Task: estimate the AM05 result for Ba$_3$MgAg$_2$ (P4/mmm).
Answer: density of states within about 0.2 eV of the Fermi energy 0.942 states/eV per atom

Task: estimate the HSE06 result for Sr2AgAuO4 (C2/m).
Answer: calculated band gap E$_g$ 1.61 eV

Q: What does SCAN+rVV10 give for C15 ZrCr$_2$ (Fd$\bar{3}$m)?
A: The volume per atom is 14.7 A^3/atom.
When it is measured, the volume is 15.65 Å³/atom (diffraction).

Task: estimate the r2SCAN result for OsRuSe$_4$ (P2$_1$/c).
Answer: mean bond length at the Ru site for 6-fold coordination 2.488 Å and mean bond length at the Os site for 6-fold coordination 2.484 Å

Task: estimate the PBEsol+DMFT result for Ca2RhAuN (P4/mmm).
Answer: maximum long-time d-shell magnetic moment in the paramagnetic phase 0.072 Bohr magnetons, largest instantaneous d-electron local moment 1.162 Bohr magnetons and quasiparticle mass renormalization 1.056

Task: estimate the r2SCAN+D3(BJ) result for In$_2$Bi$_2$Se$_5$ (P$\bar{3}$m1) ((0001) plane strained biaxially by -1.5%).
Answer: ε$_{zz}$ (z normal to the (0001) plane) 2.151 %

Q: What does r2SCAN give for BaAlGaO$_4$ (P1)?
A: The calculated band gap E$_g$ is 4.40 eV.

Q: What does PET-OMat-S (machine-learned potential) give for SrCuPtSn$_2$ (I$\bar{4}$m2) (remark: without LO-TO splitting)?
A: The highest-frequency Γ mode without LO–TO splitting is 176 cm^-1.

Q: What does PBEsol give for AuInTe$_2$ (P1) ((001) plane strained biaxially by -0.8%) (remark: without LO-TO splitting)?
A: The highest-frequency Γ mode without LO–TO splitting is 182 cm^-1.

Task: estimate the PET-MAD-S 1.6 (machine-learned potential) result for Sc2InN3 (Immm) (+0.8% biaxial strain in the (010) plane).
Answer: lattice thermal conductivity (κ$_{xx}$ + κ$_{yy}$ + κ$_{zz}$)/3 at 300 K 13.95 W/mK and directionally averaged lattice thermal conductivity at 300 K without isotope scattering 13.96 W/mK

Q: What does PBEsol give for NdGeBi (Cmcm)?
A: The magnetization M is 1.10 Bohr magnetons per atom.

Q: What does PBEsol give for NiCu3In2 (P-3m1) (+2.4% biaxial strain in the (10-10) plane) (remark: doubtful)?
A: The strain energy is 6.929 meV/atom.

Q: What does MACE-MPA-0 (machine-learned potential) give for La$_6$MnZnN$_2$ (I4/mmm)?
A: The volume per atom is 24.7 A^3/atom.

Q: What does r2SCAN+D3(BJ)-ATM give for ordered SnS$_{1.5}$Se$_{0.5}$ (P$\bar{1}$) ((100) plane strained biaxially by +0.8%)?
A: The volume per atom is 24.7 A^3/atom.

Task: estimate the r2SCAN result for cubic BaNbO$_3$.
Answer: volume per atom 13.8 A^3/atom
When it is measured, the volume is 13.18 Å³/atom (diffraction).

Task: estimate the HISS result for SnCdSeTe (Pm) (fixed SnZnSeTe cell) (remark: doubtful).
Answer: calculated lowest direct bandgap 1.139 eV